BaCu2(PO4)2·H2O (P212121): calculated and measured properties

Volume
- calculated, r²SCAN: 11.5 Å³/atom
- calculated, r2SCAN+U: 11.49 Å³/atom
- experiment: 11.44 Å³/atom (293 K, diffraction)